Simulation summary

PET-OMat-S (machine-learned potential) gives ordered In$_{0.5}$Ga$_{0.5}$P (space group No. 156) (biaxial ε$_{∥}$ = +0.75%, (0001) plane) a volume per atom of 23.9 Å³/atom.
r²SCAN gives AlPd$_{3}$Ag$_{5}$ (space group No. 44) (biaxial ε$_{∥}$ = -2.4%, (010) plane) a volume per atom of 15.9 Å³/atom.
HSE06+D3 predicts that phosphonium bromide (space group No. 129) has a volume per atom of 13.1 Å³/atom.
r²SCAN predicts that ZnAl2B6 (space group P6/mmm, hexagonal) (P6/mmm order with 50% unlike pairs) has a volume per atom of 8.6 Å³/atom.
MS-PBEl predicts that Ag$_{3}$Au$_{2}$ (space group No. 139) has a volume per atom of 17.0 Å³/atom.
GGA-PBEsol gives BaLa2SnO6 (space group P4/mmm) a volume per atom of 18.1 Å³/atom.
PET-OMAD-S+D3(BJ) (machine-learned potential) gives AlGa$_{7}$TeSe$_{7}$ (space group No. 156) (2 GPa) a volume per atom of 22.5 Å³/atom.
MACE-MPA-0+D3(BJ) (machine-learned potential) predicts that Cs3AsO4 (space group Imm2) has a volume per atom of 24.1 Å³/atom. In the lab, Cs3AsO4 (Pnma) shows a volume of 23.30 Å³/atom (diffraction).